formula, space group, case, experiment, functional, remark, highest phonon wavenumber at q = 0 (without LO–TO splitting) [1/cm]
cuprite (Cu2O), -, -, "highest zone-centre phonon = 605 cm⁻¹ (cuprite, single crystal, infrared reflectance with Kramers-Kronig transformation)", LDA+U, without LO-TO splitting, 683
NbP3Ta2, "P-3m1, no. 164", -, -, DFT (PBEsol), without LO-TO splitting, 377
FeH2O2, -, "nanosheet, +1% equibiaxial in-plane strain", -, MACE-MPA-0 (machine-learned potential), without LO-TO splitting, 3792
Al8Fe4Th, "I4/mmm, no. 139", -, -, DFT (PBEsol), without LO-TO splitting, 365
MoSeTe, -, "nanosheet, +3% equibiaxial in-plane strain", -, SevenNet-0 (machine-learned potential), without LO-TO splitting, 265
AsTe, "Fm-3m, no. 225", biaxially strained by -0.5% in the (001) plane, -, rev-vdW-DF2, without LO-TO splitting, 138
In2NaSr, "Fm-3m, no. 225", uniaxial [110] strain of -1.6%, -, PET-OMat-S (machine-learned potential), without LO-TO splitting, 147
rocksalt NSc, -, "-2.25% biaxial strain parallel to (001), zero out-of-plane strain", "NSc (Fm-3m): highest zone-centre phonon = 340.7 cm⁻¹ (film, spectroscopic ellipsometry)", DFT (PBE), without LO-TO splitting, 359
ordered InSe0.75S0.25, "Pm-3m, no. 221", "[111] axis strained by +3%, remaining dimensions unchanged", -, DFT (LDA), without LO-TO splitting, 153
Al3Ge2, "P4/mbm, no. 127", -, -, MACE-MPA-0 (machine-learned potential), without LO-TO splitting, 273
fluorite-type LaH2, Fm-3m, -, -, PBE+D3(BJ), without LO-TO splitting, 969
ordered GaP0.2As0.6Sb0.2, "R3m, no. 160", in the In5PAs3Sb lattice, -, GFN1-xTB (tight binding), without LO-TO splitting, 230
C4Ge3Ti, "P3m1, no. 156", -, -, PET-OMat-S (machine-learned potential), without LO-TO splitting, 729
delafossite CuLaO2, -, -, "highest zone-centre phonon = 652 cm⁻¹ (3-layer polytype, powder, Raman)", DFT (PBEsol), without LO-TO splitting, 648
Ag5Bi3Sb4, "Pmm2, no. 25", -, -, PET-MAD-S 1.6 (machine-learned potential), without LO-TO splitting, 141
HfZr3Se8, P-4m2, -, -, DFT (PBE), without LO-TO splitting, 226